Relaxed structures from a DFT study of P on O's site in HfZrO4 (Cmmm)

They can include metastable forms and reference structures, such as a clean host or a free molecule. Learned potentials proposed many of the starting structures, and made any amorphous part.

A periodic cell (Hf12O47PZr12, charge +7), relaxed in r2SCAN with forces of up to 0.22 eV/Å left:
72
Lattice="6.855 -6.8707 0 -6.855 -6.8707 0 0 0 -9.7154" pbc="T T T"
O 2.086 -6.926 -9.699
O 1.304 -3.512 -9.67
O -1.395 -10.407 -9.638
Hf 3.399 -10.214 -9.626
Hf 6.632 -7.022 -9.637
Hf 0.09 -6.753 -9.572
Hf 3.333 -3.54 -9.639
O -2.027 -6.726 -9.536
O 0.149 -12.484 -8.195
O -3.488 -8.911 -8.154
Zr 0.093 -10.351 -8.073
O 3.402 -8.996 -8.064
O 0.011 -8.23 -8.103
O -3.545 -4.777 -8.115
Zr -0.08 -3.488 -8.06
O 0.029 -1.349 -8.095
Zr 3.406 -6.845 -8.029
O 0.04 -5.589 -7.962
O 3.394 -4.748 -8.018
Zr -3.259 -6.851 -7.91
O -1.357 -10.314 -6.491
Hf -3.484 -10.201 -6.472
Hf -6.802 -6.842 -6.5
O 4.822 -6.827 -6.501
Hf -3.455 -3.496 -6.479
O 1.339 -3.414 -6.503
O 1.301 -10.39 -6.395
Hf 0.091 -7.038 -6.423
O -2.047 -6.885 -6.371
O 2.119 -6.917 -6.435
O -4.721 -6.817 -6.445
O -1.377 -3.508 -6.443
Zr -0.167 -10.408 -4.908
O 3.438 -8.91 -4.948
Zr 3.49 -6.766 -4.898
O 0.089 -5.611 -4.896
O 3.454 -4.706 -4.878
Zr 0.065 -3.547 -4.906
O 0.061 -1.402 -4.948
O -0.02 -12.525 -4.755
O -3.46 -8.917 -4.753
Zr -3.43 -6.819 -4.846
O -3.426 -4.693 -4.756
O 0.073 -8.307 -4.732
Hf 3.635 -10.027 -3.398
O -1.981 -6.711 -3.384
Hf -0.156 -0.322 -3.36
Hf 0.117 -6.796 -3.299
O -1.325 -10.402 -3.169
O 4.761 -6.987 -3.193
O 2.124 -6.923 -3.247
O 1.349 -3.482 -3.222
Hf 3.383 -3.501 -3.237
O -1.282 -3.349 -3.234
O -4.826 -6.566 -3.082
O 1.549 -10.809 -2.942
P -5.072 -5.292 -2.218
O 3.389 -9.058 -1.625
O -3.412 -9.002 -1.573
O -0.519 -8.063 -1.581
Zr -2.622 -7.225 -1.613
Zr 3.345 -6.88 -1.609
O -0.004 -5.576 -1.599
O 3.407 -4.794 -1.595
Zr 0.045 -3.484 -1.581
O 0.114 -1.311 -1.57
O 0.421 -12.427 -1.521
Zr -0.261 -10.075 -1.467
O -3.799 -5.198 -1.35
O 1.285 -10.199 -0.085
O 4.73 -6.883 -0.001
O -1.399 -3.48 -0.023

A periodic cell (Hf24O95PZr24, charge +7), relaxed in r2SCAN with forces of up to 0.11 eV/Å left:
144
Lattice="-13.71 0 0 -6.855 -6.8707 9.7154 -6.855 6.8707 9.7154" pbc="T T T"
Zr -3.446 0.044 1.681
Zr -10.091 0.02 1.858
O -15.739 0.064 3.202
Hf -6.755 -0.088 3.288
O -11.572 0.013 3.28
O -4.727 0.003 3.277
Hf -13.648 0.064 3.27
O -8.861 -0.013 3.354
Zr -13.613 -3.39 4.813
O -3.406 -2.025 4.76
O -13.666 -1.291 4.84
O -3.428 2.168 4.833
Zr -6.868 3.345 4.833
O -10.239 -2.103 4.876
O -6.767 -1.409 4.931
Zr -17.052 0.113 4.865
O -6.822 1.282 4.854
O -13.696 1.351 4.876
O -10.282 2.125 4.899
Zr -10.305 0.012 4.976
Hf -16.909 -3.177 6.284
Hf -17.192 3.401 6.445
O -14.992 -3.454 6.453
O -8.104 -3.513 6.516
O -12.324 -3.435 6.486
Hf -10.264 -3.428 6.488
O -15.773 -0.071 6.483
Hf -13.692 0.003 6.477
O -11.617 -0.003 6.535
O -8.896 0.005 6.492
Hf -6.817 0.028 6.469
O -4.732 -0.001 6.456
O -15.108 3.475 6.466
O -12.4 3.545 6.518
Hf -10.302 3.483 6.487
O -5.532 3.463 6.465
O -8.194 3.55 6.468
O -5.257 -3.96 6.738
O -13.709 -5.544 8.101
O -10.271 -4.749 8.108
Zr -13.666 -3.414 8.115
O -17.143 -2.222 8.069
O -10.184 -2.111 8.105
O -13.704 -1.323 8.087
O -6.811 -1.279 8.102
Zr -17.138 -0.006 8.096
Zr -10.224 0.031 8.122
O -13.744 1.349 8.082
O -6.838 1.346 8.085
O -17.138 2.101 8.082
O -10.262 2.15 8.087
Zr -13.784 3.399 8.078
Zr -6.863 3.42 8.093
O -17.198 4.762 8.115
O -10.264 4.814 8.089
O -6.77 5.615 8.12
O -14.215 5.685 8.084
O -6.369 -5.549 8.185
Zr -7.038 -3.218 8.237
O -17.459 -5.219 8.302
O -12.388 3.544 9.645
O -8.96 -6.804 9.707
O -15.086 -3.508 9.689
O -19.232 -3.395 9.673
O -12.379 -3.44 9.728
Hf -10.332 -3.421 9.729
O -18.457 0.002 9.712
O -15.786 -0.022 9.697
Hf -13.704 -0.004 9.686
O -11.621 0.011 9.685
O -8.898 0.029 9.725
Hf -20.531 0.075 9.743
O -19.232 3.428 9.712
O -15.085 3.455 9.731
Hf -10.289 3.488 9.675
O -8.202 3.521 9.707
O -11.619 6.86 9.71
Hf -13.615 -6.758 9.814
O -8.217 -3.491 9.777
Hf -17.145 -3.37 9.821
Hf -17.174 3.353 9.756
Hf -7.068 6.76 9.801
O -15.745 -6.733 9.893
O -20.418 -5.577 11.247
O -17.213 -4.78 11.345
O -10.287 -2.072 11.32
O -20.538 -1.321 11.304
O -13.712 -1.312 11.315
Zr -17.096 0.019 11.316
Zr -10.294 0.028 11.268
O -20.541 1.342 11.341
O -13.695 1.344 11.29
O -10.294 2.148 11.283
Zr -20.597 3.421 11.326
Zr -13.663 3.452 11.268
O -17.166 4.82 11.284
O -10.288 4.801 11.321
O -20.504 5.565 11.328
O -13.689 5.562 11.338
O -13.65 -5.552 11.42
O -10.308 -4.725 11.359
Zr -20.497 -3.436 11.392
Zr -13.733 -3.414 11.356
O -17.131 -2.121 11.351
O -17.134 2.123 11.366
O -15.073 -3.476 12.947
O -21.905 -3.411 12.942
O -12.371 -3.413 12.949
Hf -10.29 -3.348 12.932
Hf -20.526 -0.026 12.92
O -18.46 -0.008 12.924
O -15.768 0.022 12.946
Hf -13.688 0.042 12.873
O -22.631 0.052 12.916
O -11.613 0.068 12.924
O -15.052 3.44 12.928
Hf -10.281 3.433 12.866
O -19.2 3.488 12.912
O -19.22 -3.427 12.994
Hf -17.142 -3.445 13.014
O -12.378 3.409 12.967
O -21.9 3.456 12.963
Hf -17.159 3.483 12.963
Zr -10.216 0.074 14.432
O -13.696 -1.38 14.46
Zr -17.14 0.026 14.501
O -20.462 1.366 14.501
Zr -13.82 3.357 14.466
Zr -20.593 -3.388 14.598
O -17.133 -2.083 14.564
O -10.32 -2.019 14.627
O -20.563 -1.276 14.572
O -13.711 1.251 14.632
O -17.114 2.139 14.557
O -23.985 2.2 14.587
Hf -13.883 -0.28 16.033
O -22.562 0.22 16.001
Hf -20.461 0.13 16.087
O -18.461 -0.002 16.181
O -15.798 0.023 16.207
O -11.692 0.313 16.266
P -25.585 1.549 17.163
Zr -23.063 -0.438 17.786
Zr -17.203 0.031 17.792

A periodic cell (Hf12O47PZr12, charge +7), relaxed in HSE06 with forces of up to 0.12 eV/Å left:
72
Lattice="6.855 -6.8707 0 -6.855 -6.8707 0 0 0 -9.7154" pbc="T T T"
P 1.559 -1.647 -9.07
O -3.931 -8.774 -8.384
O 3.348 -4.732 -8.161
O 0.316 -1.429 -8.175
O 3.364 -8.973 -8.113
O -0.038 -8.164 -8.094
Zr 3.374 -6.918 -8.098
O -0.118 -5.563 -8.139
O -3.292 -4.693 -8.1
Zr 0.073 -10.18 -8.038
Zr -3.125 -6.646 -7.951
Zr -0.354 -3.615 -7.976
O 0.129 -12.307 -7.942
O -1.451 -10.22 -6.602
O -4.682 -6.856 -6.59
O 4.829 -6.919 -6.573
O 1.221 -3.491 -6.574
Hf -6.796 -6.861 -6.494
O 2.148 -6.843 -6.465
O 1.267 -10.229 -6.447
Hf 3.319 -10.247 -6.424
O -2.018 -6.872 -6.393
Hf 0.104 -6.819 -6.432
Hf 3.317 -3.598 -6.421
O -1.413 -3.371 -6.375
O -0.005 -12.369 -4.971
Zr -0.188 -10.21 -4.915
O -3.523 -9.024 -4.928
O -0.022 -8.169 -4.894
Zr -3.504 -6.908 -4.863
Zr 3.54 -6.934 -4.869
O -3.494 -4.799 -4.893
O 0.07 -1.284 -4.897
O 3.43 -8.984 -4.832
O 0.039 -5.499 -4.837
O 3.416 -4.782 -4.848
Zr 0.057 -3.377 -4.838
Hf 0.022 -13.567 -3.451
O 1.292 -10.281 -3.377
Hf -3.475 -10.239 -3.259
O -2.103 -6.897 -3.272
Hf 0.029 -6.886 -3.31
O 2.109 -6.899 -3.313
Hf -3.475 -3.519 -3.278
O -1.369 -10.294 -3.236
O -4.777 -6.982 -3.217
O 4.839 -6.94 -3.192
O -1.359 -3.404 -3.235
O 1.267 -3.301 -3.134
O 0.141 -12.361 -1.83
Zr 0.131 -10.205 -1.772
O 3.322 -9.021 -1.664
Zr 3.326 -6.972 -1.697
Zr -3.325 -6.903 -1.713
O 3.314 -4.814 -1.685
Zr -0.16 -3.678 -1.696
O -0.028 -8.198 -1.636
O -0.013 -5.589 -1.618
O -3.45 -4.82 -1.598
O -3.314 -9.036 -1.549
O -5.213 -7.23 -0.192
O -1.221 -10.852 -0.055
O 4.763 -6.867 -0.053
Hf 3.635 -3.673 -0.149
O -1.339 -3.32 -0.052
O 1.305 -2.99 -0.083
Hf -0.365 -12.874 -0.023
O 1.298 -10.377 -0.019
Hf 3.376 -10.265 -0.043
Hf 0.004 -6.95 -0.011
O -2.147 -6.922 -0.001
O 2.068 -6.884 -0.022

A periodic cell (Hf12O47PZr12, charge +6, net moment 1 μB), relaxed in HSE06 with forces of up to 0.11 eV/Å left:
72
Lattice="6.855 -6.8707 0 -6.855 -6.8707 0 0 0 -9.7154" pbc="T T T"
P 1.656 -12.044 -8.984
O 0.337 -12.343 -8.217
O 3.361 -8.999 -8.163
O -3.873 -4.89 -8.248
O -3.292 -9.056 -8.117
O -0.138 -8.158 -8.135
Zr 3.367 -6.842 -8.108
O -0.015 -5.554 -8.106
O 3.383 -4.78 -8.114
Zr 0.012 -3.506 -8.097
O 0.026 -1.354 -8.108
Zr -0.355 -10.1 -7.983
Zr -3.136 -7.112 -7.984
O 1.219 -10.266 -6.604
O -4.706 -6.932 -6.609
O 4.818 -6.839 -6.566
O -1.44 -3.488 -6.567
O 2.126 -6.89 -6.482
O 1.258 -3.438 -6.484
Hf 0.041 -0.104 -6.461
O -1.424 -10.368 -6.39
Hf 3.334 -10.158 -6.444
Hf 0.083 -6.864 -6.446
O -2.043 -6.842 -6.41
Hf 3.302 -3.507 -6.438
O 0.071 -12.462 -4.928
Zr 0.057 -10.357 -4.865
O 3.382 -8.963 -4.871
O -3.493 -8.947 -4.907
O 0.028 -8.243 -4.885
Zr -3.524 -6.844 -4.878
Zr 3.513 -6.82 -4.883
O -0.002 -5.569 -4.868
O -3.543 -4.732 -4.943
Zr -0.136 -3.517 -4.898
O -0.006 -1.356 -4.901
O 3.385 -4.755 -4.837
Hf 0.007 -0.067 -3.367
O -1.368 -10.33 -3.27
Hf -3.499 -10.211 -3.279
O -2.1 -6.856 -3.301
Hf 0.03 -6.919 -3.3
O 2.097 -6.865 -3.315
Hf -3.472 -3.498 -3.279
O -1.378 -3.457 -3.256
O 1.285 -3.424 -3.326
O 1.269 -10.411 -3.175
O -4.769 -6.793 -3.208
O 4.8 -6.816 -3.24
Zr -0.174 -10.196 -1.716
O 3.362 -8.917 -1.727
Zr -3.295 -6.827 -1.726
Zr 3.338 -6.775 -1.709
O -0.02 -5.567 -1.672
O 3.37 -4.725 -1.683
Zr 0.061 -3.524 -1.716
O 0.039 -1.354 -1.731
O -3.451 -8.918 -1.589
O -0.016 -8.224 -1.604
O -3.374 -4.708 -1.575
Hf 3.626 -10.048 -0.17
Hf 3.369 -3.495 -0.052
O -1.282 -3.274 -0.051
Hf -0.248 -0.386 -0.085
O 1.374 -10.719 -0.012
O -1.336 -10.429 -0.034
O 2.064 -6.866 -0.037
O 4.706 -6.905 -0.049
O -2.129 -6.807 -0.008
Hf 0.011 -6.794 -0.033
O -4.955 -6.493 -0.034
O 1.315 -3.436 -0.028

A periodic cell (Hf12O47PZr12, charge +7), relaxed in DD-RSH-CAM with forces of up to 0.11 eV/Å left:
72
Lattice="6.855 -6.8707 0 -6.855 -6.8707 0 0 0 -9.7154" pbc="T T T"
P 1.556 -1.643 -9.077
O -3.941 -8.755 -8.401
O 3.349 -4.715 -8.159
O 0.334 -1.438 -8.172
O 3.376 -8.971 -8.117
O -0.039 -8.171 -8.099
Zr 3.367 -6.917 -8.097
O -0.105 -5.572 -8.136
O -3.325 -4.693 -8.1
Zr 0.084 -10.187 -8.034
Zr -0.332 -3.628 -7.974
O 0.122 -12.315 -7.949
Zr -3.141 -6.638 -7.948
O -1.436 -10.222 -6.594
O -4.686 -6.855 -6.574
O 4.821 -6.916 -6.573
O 1.227 -3.495 -6.56
Hf -6.801 -6.861 -6.496
O 2.147 -6.847 -6.467
O 1.273 -10.225 -6.448
Hf 3.328 -10.243 -6.425
O -2.028 -6.869 -6.404
Hf 0.097 -6.829 -6.432
Hf 3.325 -3.596 -6.413
O -1.403 -3.384 -6.388
O -0.006 -12.373 -4.978
Zr -0.175 -10.212 -4.913
O -3.518 -9.023 -4.919
O -0.026 -8.17 -4.891
Zr -3.501 -6.902 -4.862
Zr 3.535 -6.934 -4.869
O -3.485 -4.789 -4.89
O 3.418 -4.782 -4.852
O 0.056 -1.282 -4.896
O 3.441 -8.986 -4.833
O 0.031 -5.51 -4.842
Zr 0.056 -3.381 -4.838
Hf 0.018 -13.561 -3.454
O 1.294 -10.28 -3.367
Hf -3.469 -10.247 -3.257
O -2.108 -6.895 -3.266
Hf 0.026 -6.886 -3.31
O 2.109 -6.901 -3.31
Hf -3.472 -3.512 -3.276
O -1.359 -10.291 -3.241
O -4.777 -6.965 -3.225
O 4.828 -6.928 -3.197
O -1.35 -3.417 -3.23
O 1.266 -3.322 -3.142
O 0.12 -12.36 -1.83
Zr 0.129 -10.204 -1.771
O 3.348 -9.016 -1.658
Zr 3.322 -6.968 -1.696
Zr -3.328 -6.897 -1.718
O 3.323 -4.809 -1.675
Zr -0.158 -3.694 -1.696
O -3.319 -9.034 -1.558
O -0.031 -8.198 -1.635
O -0.011 -5.598 -1.617
O -3.454 -4.813 -1.599
O -5.229 -7.241 -0.199
O -1.212 -10.845 -0.053
O 4.747 -6.848 -0.05
Hf 3.64 -3.667 -0.149
O 1.301 -2.974 -0.086
Hf -0.379 -12.868 -0.026
O 1.298 -10.373 -0.022
Hf 3.38 -10.263 -0.043
Hf 0.001 -6.956 -0.01
O -2.16 -6.912 0.001
O 2.066 -6.888 -0.022
O -1.327 -3.357 -0.044

A periodic cell (Hf12O47PZr12, charge +6, net moment 1 μB), relaxed in DD-RSH-CAM:
72
Lattice="6.855 -6.8707 0 -6.855 -6.8707 0 0 0 -9.7154" pbc="T T T"
P 1.656 -12.045 -8.99
O -3.884 -4.9 -8.256
O 0.353 -12.335 -8.222
O 3.365 -9.012 -8.162
O -3.318 -9.058 -8.116
O -0.127 -8.149 -8.133
Zr 3.362 -6.845 -8.108
O -0.016 -5.55 -8.107
O 3.39 -4.782 -8.118
Zr 0.02 -3.504 -8.094
O 0.026 -1.349 -8.105
Zr -0.339 -10.086 -7.983
Zr -3.152 -7.118 -7.984
O 1.22 -10.262 -6.591
O -4.709 -6.93 -6.594
O 4.809 -6.841 -6.566
O -1.429 -3.487 -6.565
O 2.126 -6.888 -6.485
O 1.259 -3.448 -6.484
Hf 0.035 -0.097 -6.463
O -1.416 -10.354 -6.404
Hf 3.34 -10.167 -6.441
O -2.051 -6.853 -6.422
Hf 0.078 -6.859 -6.444
Hf 3.307 -3.51 -6.439
O 0.057 -12.462 -4.923
Zr 0.052 -10.352 -4.864
O -3.49 -8.956 -4.904
O 3.389 -8.967 -4.877
O 0.023 -8.233 -4.883
Zr -3.517 -6.85 -4.877
Zr 3.507 -6.823 -4.882
O -0.008 -5.567 -4.869
O -3.534 -4.734 -4.934
Zr -0.132 -3.515 -4.896
O -0.009 -1.352 -4.911
O 3.396 -4.757 -4.841
Hf 0.003 -0.078 -3.372
O -1.362 -10.316 -3.265
Hf -3.499 -10.22 -3.279
O -2.104 -6.857 -3.293
Hf 0.029 -6.909 -3.302
O 2.1 -6.862 -3.31
Hf -3.468 -3.491 -3.278
O -1.371 -3.456 -3.259
O 1.283 -3.426 -3.322
O 1.267 -10.392 -3.183
O -4.769 -6.808 -3.217
O 4.792 -6.828 -3.244
Zr -0.172 -10.174 -1.718
O 3.369 -8.923 -1.716
Zr -3.3 -6.833 -1.728
Zr 3.338 -6.781 -1.708
O -0.021 -5.564 -1.669
O 3.381 -4.73 -1.677
Zr 0.061 -3.523 -1.717
O 0.028 -1.353 -1.729
O -3.454 -8.928 -1.594
O -0.014 -8.209 -1.606
O -3.375 -4.711 -1.585
Hf 3.633 -10.06 -0.168
Hf 3.372 -3.498 -0.052
Hf -0.253 -0.393 -0.083
O 1.375 -10.734 -0.012
O -1.325 -10.394 -0.03
O 2.064 -6.864 -0.037
O 4.699 -6.92 -0.046
O -2.14 -6.819 -0.006
Hf 0.009 -6.785 -0.031
O -4.962 -6.482 -0.036
O 1.315 -3.433 -0.03
O -1.274 -3.283 -0.048

A periodic cell (Hf12O47PZr12, charge +6, atomic moments summing to 0.5 μB), relaxed in r2SCAN:
72
Lattice="6.855 -6.8707 0 -6.855 -6.8707 0 0 0 -9.7154" pbc="T T T"
P 1.659 -1.7 -8.978
O -3.864 -8.857 -8.243
O 3.358 -4.732 -8.163
O 0.339 -1.397 -8.213
O 0.028 -12.396 -8.107
Zr 0.008 -10.236 -8.099
O 3.375 -8.969 -8.112
O -0.009 -8.18 -8.105
Zr 3.369 -6.896 -8.109
O -0.138 -5.594 -8.136
O -3.291 -4.676 -8.118
Zr -3.126 -6.634 -7.987
Zr -0.373 -3.643 -7.984
O -1.457 -10.249 -6.571
O 4.833 -6.907 -6.569
O -4.717 -6.81 -6.614
O 1.227 -3.474 -6.614
Hf 0.044 -13.638 -6.465
O 1.266 -10.308 -6.482
O 2.115 -6.849 -6.48
Hf 3.3 -10.235 -6.436
O -2.028 -6.904 -6.399
Hf 0.083 -6.877 -6.442
Hf 3.329 -3.577 -6.445
O -1.44 -3.369 -6.376
O -0.003 -12.39 -4.905
Zr -0.143 -10.223 -4.899
O -3.548 -9.016 -4.94
O 0.003 -8.166 -4.865
Zr -3.532 -6.898 -4.877
Zr 3.517 -6.922 -4.883
O 0.029 -5.504 -4.885
O -3.494 -4.788 -4.907
O 3.377 -4.772 -4.872
Zr 0.068 -3.383 -4.865
O 0.075 -1.271 -4.931
O 3.377 -8.993 -4.836
Hf 0.008 -13.672 -3.37
O -1.392 -10.29 -3.253
O 1.296 -10.323 -3.332
Hf -3.472 -10.248 -3.278
O -2.085 -6.884 -3.307
O 2.086 -6.874 -3.318
Hf 0.03 -6.82 -3.301
Hf -3.498 -3.529 -3.28
O -1.381 -3.408 -3.279
O -4.783 -6.951 -3.202
O 4.813 -6.926 -3.236
O 1.284 -3.324 -3.17
O 0.043 -12.399 -1.734
Zr 0.063 -10.22 -1.716
O 3.365 -9.024 -1.685
O -0.017 -8.167 -1.674
Zr 3.338 -6.967 -1.707
Zr -3.293 -6.913 -1.722
O 3.356 -4.819 -1.728
Zr -0.177 -3.535 -1.713
O -3.372 -9.04 -1.579
O -0.014 -5.523 -1.603
O -3.449 -4.813 -1.587
Hf 3.617 -3.689 -0.171
Hf -0.236 -13.361 -0.085
O -1.293 -10.473 -0.053
Hf 3.366 -10.243 -0.051
O 4.72 -6.84 -0.05
O 1.325 -10.309 -0.027
O -4.947 -7.249 -0.03
O -2.107 -6.941 -0.013
Hf 0.014 -6.948 -0.034
O 2.055 -6.875 -0.036
O -1.357 -3.296 -0.037
O 1.374 -3.023 -0.01
